At the HSE06 level, SrMo₂O₇ (space group P1̄, #2) shows a calculated E_g of 3.16 eV. At the r2SCAN level, Cu3Al2Te5 (space group Cmc21) shows a compression modulus of 56 GPa. According to r2SCAN, the (110) surface of B2 TiCo (space group Pm-3m) has a work function of 4.17 eV. According to r²SCAN+rVV10, Li₃Sb(OH)₆F₂ (space group C2/m, #12) has a formation energy from the elements of -1.74 eV per atom. According to HSE06, PdAlGe₂Ir₂Te₃ (space group P2₁/c, #14) has a calculated E_g (direct) of 1.08 eV. At the r2SCAN level, stannous phosphite (space group C2/m, #12) shows a volume per atom of 16.5 Å3/atom. Experimentally, SnHPO3 (Cc) has a volume of 14.62 Å³/atom (295 K, diffraction). At the r2SCAN level, Co18Ni14IrCu11 (space group R3m) (remark: the magnetic order is undecided) shows a magnetic moment of 0.97 Bohr magnetons per atom. According to r2SCAN, TaNb2N3 (space group P63/mmc) has a mass per unit volume of 10.51 g/cm3, an energy above the lowest-energy combination of other phases of 14 meV/atom, a cohesive energy of the solid of 7.20 eV per atom and a DOS(E_F) of 0.12 per eV per atom. According to r²SCAN+rVV10, CsHf₈N₁₀ (space group P2₁/m, #11) has an elongation of the equilibrium morphology of 1.07, a particle flatness (Wulff model) of 4.16, a surface area fraction of the dominant form on the equilibrium crystal shape of 67 %, a mean surface energy of the equilibrium morphology of 0.91 J m⁻², a formation energy of a 5 nm nanoparticle of -1.685 eV per atom and a sphericity of the equilibrium crystal shape of 0.64. At the r2SCAN level, Ta₂CoNiGe₂ (space group Pmn2₁, #31) shows a magnetic moment of 0.17 Bohr magnetons per atom. At the r2SCAN level, antiperovskite Sr3PbO (space group Pm-3m) shows a mass per unit volume of 5.85 g/cm3, an energy above the lowest-energy combination of other phases of -46 meV/atom and a cohesive energy of the solid of 3.87 eV per atom. According to r2SCAN, the (101) surface of Li5InO4 (space group Pmmn) has a H₂ adsorption energy ΔE_ads in the molecular state from r2SCAN of -0.11 eV.